Simulation summary

Calculations on RuC2N2 (P4_2/mnm, No. 136) with r2SCAN yield a volume of 12.9 Å³ per atom. With PBEsol, we obtain for MnW2B2 (P4/mbm, No. 127) a volume of 10.4 Å³ per atom. Measurements on MnW2B2 (P4/mbm) find a volume of 10.58 Å³/atom (diffraction). With PBE, we obtain for Ti5Cu7B8 (Pmmm) a volume of 10.2 Å³ per atom. With PBE, we obtain for SnTl2F6 (P-3m1, No. 164) a volume of 18.4 Å³ per atom. Calculations on TaSeS (R3m, No. 160) with r²SCAN+rVV10 yield a volume of 20.9 Å³ per atom. Calculations on Fe3Cs3O4F4 (P-4, No. 81) with r²SCAN+rVV10 yield a volume of 21.0 Å³ per atom. Calculations on WTl2O4 (Fd-3m, No. 227) with r²SCANh yield a volume of 19.2 Å³ per atom. With r²SCAN+rVV10, we obtain for InTlF6 (R-3, No. 148) a volume of 14.4 Å³ per atom. With PBE, we obtain for K2PtBr6 (P4/mnc) a volume of 32.8 Å³ per atom. Experiment gives K2PtBr6 (Fm-3m) a volume of 30.80 Å³/atom (diffraction). Calculations on HgEr2Sb2 (P4/nmm, No. 129) with r2SCAN yield a volume of 28.0 Å³ per atom. With r²SCAN+rVV10, we obtain for MnS2 (Fd-3m) a volume of 18.1 Å³ per atom. Measurements on MnS2 (Pa-3) find a volume of 18.76 Å³/atom (diffraction). Calculations on La2BeNiO5 (Imma) with r²SCAN+U yield a volume of 12.0 Å³ per atom. Calculations on Al9Pt5Ni4 (P-3m1, No. 164) with PBE yield a volume of 13.7 Å³ per atom. Calculations on LiAsTe2 (I4_1/amd, No. 141) with r²SCAN+rVV10 yield a volume of 24.8 Å³ per atom. With PBE, we obtain for Li2MnGe (P4/nmm) a volume of 14.1 Å³ per atom. With r2SCAN, we obtain for RbAs2F7 (C2/m, No. 12) a volume of 17.0 Å³ per atom.